Simulation summary

Crystal & Space group & Case & lab value & Functional & Remark & Result \\
\hline
RbTcN2 & Fd-3m & - & - & r2SCAN & - & volumetric mass density 4.53 g/cm^3; energy relative to the most stable decomposition products 17 meV atom⁻¹; cohesive energy E_c 4.44 eV/atom; DOS(E_F) 0.37 per eV per atom \\
indium monosulfide (InS) & R3m & - & - & r²SCAN+rVV10 with independent particles and HSE06's gap, at long wavelengths & - & static birefringence Δn (IPA) 0.131; index of refraction n(λ → ∞) at the independent-particle level 2.57 \\
MgNiRhAl5 & P31m & spin-orbit: if heavy & - & r2SCAN & - & r2SCAN resistivity of a square wire of width 8 nm at 300 K, including any spin-orbit correction 58.6 uOhm cm \\
rutile osmium dioxide & - & - & - & r2SCAN & - & shear modulus G 109 GPa; elastic modulus (E) 293 GPa \\
TiNbO4 & I-4m2 & double counting: following, bands: r2scan, kelvin: 600, wavelength: 633 & - & r²SCAN+DMFT at 600 K with no U on the anions, paramagnetic, from the conductivity under 0.5 eV & - & ħω_p (DMFT, σ(ω) integrated from 0 to 0.5 eV) 2.45 eV \\
ZrOSe & P2_13 & - & - & r2SCAN & - & magnetic moment 0.0 μB per atom \\
tungsten monoboride (WB) & P-6m2 & (11-20) surface & - & r2SCAN & - & specific surface energy 1.6 J/m2 \\
B2P2O7F2 & R-3 & - & - & HSE06 & - & calculated band gap E_g 9.2 eV \\
Ca6PdSi2 & P-62m & - & - & r²SCAN+rVV10 & - & ω_p,a 1.18 eV; plasma frequency along the b axis 1.18 eV; plasma frequency along the c axis 2.03 eV; maximum directional plasma frequency ω_p,max 2.03 eV \\
half-Heusler ZrCoAs & - & temperature: 300 & - & r2SCAN & - & phonon thermal conductivity along the c axis at 300 K from r2SCAN Boltzmann transport calculations 23.38 W/m·K \\
cubic K2SiF6 & Fm-3m & - & volume = 14.47 Å³/atom (diffraction) & r2SCAN & - & average volume per atom 14 Å³ per atom \\
zirconium molybdate (ZrMo2O8) & P-3m1 & - & ZrMo2O8 (C2/c): volume = 13.00 Å³/atom (diffraction) & r²SCAN+rVV10 & - & average volume per atom 15 Å³ per atom \\
K3CuO2F2 & Cmcm & - & - & r²SCAN+rVV10 & - & average volume per atom 17 Å³ per atom \\
LuZrCdTl5(001) surface & P4/mmm & - & - & r2SCAN & - & specific surface energy 0.7 J/m2 \\
Ta2Ni3Si & P6_3/mmc & - & - & r2SCAN & - & incompressibility 240 GPa \\
Er2HfS5(010) surface & Pbam & - & - & r²SCAN+rVV10 & 4f levels left out & IP 6.2 eV \\
SrHf(BO3)2 & R-3 & - & - & DD-RSH-CAM with spin-orbit coupling & - & calculated band gap E_g 9.1 eV \\
Ge3Te2Se & Cm & - & - & r²SCAN+rVV10 & - & magnetic moment 0.0 μB per atom \\
Ag3CuZn4Ge2Si2Te12 & P1 & - & - & r²SCAN with the gap of HSE06, with independent particles & - & largest principal refractive index at 1550 nm 3.11 \\
K3Bi2InS6 & C2/m & - & - & r²SCAN+rVV10 & - & average volume per atom 26 Å³ per atom \\
lanthanum hafnate (La2Hf2O7) & Fd-3m & temperature: 300 & - & Boltzmann equation in PET-OMat, on a structure that the potential relaxed and DFT didn't & - & proportion of lattice thermal conductivity due to interband phonon tunnelling at 300 K (Boltzmann transport, machine-learned interatomic potential) 30.00 %; relative contribution of four-phonon processes to the scattering of heat-carrying modes at 300 K, from the Boltzmann transport equation with a machine-learned potential 15.0 %; thermal-conductivity-weighted median phonon mean free path at 300 K from the BTE with a machine-learning interatomic potential 12.3 nm; lattice contribution to the a-axis thermal conductivity at 300 K (MLFF + BTE) 2.06 W/m·K; MLIP-BTE κ_l ∥ b at 300 K 2.06 W/m·K; MLIP-based BTE lattice thermal conductivity along c at 300 K 2.06 W/m·K \\
Sc4MgHfOs4 & P4/mmm & - & - & r2SCAN & - & magnetic moment 0.0 μB per atom \\
Ag2InAlTe4 & Pmn2_1 & - & - & r2SCAN & - & magnetic moment 0.0 μB per atom \\
Ti2Nb2C3Cl2 & P-3m1 & spin-orbit: if heavy & - & r²SCAN with the coupling to phonons & - & r2SCAN electronic specific heat coefficient γ, including any spin-orbit correction 14.10 mJ/(mol K²) \\